Crystal	Symmetry	Case	Theory	Remark	ΔE_f [eV per atom]	measured
Cd2Cl6Hg	C2/m	ultrathin sheet, 1 ML	DFT-LDA	-	-1.06	-
GeMoSi	I4mm	-	r2SCAN meta-GGA	-	-0.26	-
D022 titanium trialuminide	-	-	DFT (PBE)	doubtful: it includes the strain energy of another functional's geometry	-0.40	formation enthalpy -34 kcal/mol
zinc-blende magnesium telluride	-	-	PBEsol+SOC	doubtful: it includes the strain energy of another functional's geometry	-0.81	MgTe (P63mc): formation enthalpy -208 kJ/mol (powder, tabulated experimental enthalpy)